With vdW-DF2, we obtain for Rb5LiO6 (Imm2) a calculated band gap of 1.61 eV. Calculations on Ca2SnO4 (Pbam) (+3% biaxial strain in the (001) plane) with HISS yield a calculated band gap of 5.42 eV. In the lab, unstrained Ca2SnO4 (Pbam) shows a band gap of 5.05 eV. With GGA-PBEsol, we obtain for sodium zinc antimonide (P63mc, hexagonal) a cell volume per atom of 22.2 Å³ per atom. When NaZnSb (P4/nmm) is measured, the volume is 24.61 Å³/atom (diffraction). With GGA-PBEsol, we obtain for Ba2AuCuP2 (P-6m2, hexagonal) a cell volume per atom of 23.7 Å³ per atom. With rSCAN, we obtain for Hf2Ti2O (P4/mmm) a cell volume per atom of 16.0 Å³ per atom. Calculations on Cd2Zn2SeS3 (C2, monoclinic) with GGA-PBEsol yield a cell volume per atom of 22.5 Å³ per atom. With vdW-DF2, we obtain for TiMo2Al9 (Fmmm, orthorhombic) a cell volume per atom of 15.8 Å³ per atom. Calculations on Cd2HgSeTe2 (Imm2, orthorhombic) with DFT-LDA yield a formation energy of -0.32 eV/atom. Calculations on Ti3Co2Ag3 (P-62m, hexagonal) (on the lattice of Ti3Co2Cu3) with PET-OMat-S (machine-learned potential) (remark: without LO-TO splitting) yield a top zone-centre optical mode of 288 cm-1. With mBJ, we obtain for Ga4AlSb5 (I-4) an effective mass of electrons of 0.06 m_0. Calculations on NiNbVO6 (P1, triclinic) with BEEF-vdW yield a net magnetic moment μ of 0.22 μB per atom. With GGA-PBEsol, we obtain for ilmenite-type ZnTiO3 (R-3) an ε(0) of 26.0. Measurements on ZnTiO3 (R-3) find a static permittivity of 19 (ilmenite, ceramic, microwave, 10 GHz). With HSE06 hybrid DFT, we obtain for Sc3Rh3Fe2CoCd3 (Imm2, orthorhombic) (remark: doubtful: it relaxed to a cell whose proportions differ from the given one's by over 8%) a net magnetic moment μ of 0.48 μB per atom. Calculations on Ta2Ti3Ir (R-3m, rhombohedral) with HSE06 hybrid DFT (remark: without LO-TO splitting) yield a top zone-centre optical mode of 449 cm-1. Calculations on RbScO2 (P63/mmc, hexagonal) (+2% uniaxial strain along [1-100]) with r2SCAN meta-GGA yield a cell volume per atom of 14.8 Å³ per atom. When unstrained RbScO2 (P63/mmc) is measured, the volume is 14.63 Å³/atom (diffraction). Calculations on BaSrIrNiO6 (F-43m) with r2SCAN meta-GGA yield a net magnetic moment μ of 0.50 μB per atom. Calculations on Cd3ZnSe4 (I-42m, tetragonal) with GGA-PBEsol yield a lowest zone-centre optic mode frequency (negative when imaginary) of 44.64 cm-1. Calculations on GeSi8C (R3m, rhombohedral) (on the lattice of SnSi8C) with r2SCAN meta-GGA yield an average DOS within approximately ±0.2 eV of the Fermi level of 0.036 states/eV per atom. Calculations on TiZrCN (R3m, rhombohedral) with HSE06 hybrid DFT yield a calculated band gap of 0.00 eV. Calculations on SrCuSn2Si (I4mm) with r2SCAN meta-GGA yield a ρ_calc of 6.018 g/cm^3, an average nearest-neighbor distance ⟨dNN⟩ of 2.700 Å, a cell parameter a of 4.687 Å, a lattice constant c of 10.47 Å and an average first-shell bond length around the Cu site of 2.326 Å. Calculations on BaSnN2 (P4/nmm, tetragonal) (on the lattice of BaTiN2) with HISS yield a calculated band gap of 1.50 eV. Calculations on potassium nitrite (Imm2, orthorhombic) with r2SCAN meta-GGA yield a cell volume per atom of 18.3 Å³ per atom. In the lab, KNO2 (Cm) shows a volume of 18.41 Å³/atom (diffraction). With HSE06 hybrid DFT, we obtain for AuCdAs (P3m1) (remark: doubtful: it relaxed to a cell whose proportions differ from the given one's by over 8%) a lowest zone-centre optic mode frequency (negative when imaginary) of 71.71 cm-1. With PET-OMAD-S (machine-learned potential), we obtain for Ta3AlC2 MAX phase a lowest zone-centre optic mode frequency (negative when imaginary) of 47.47 cm-1.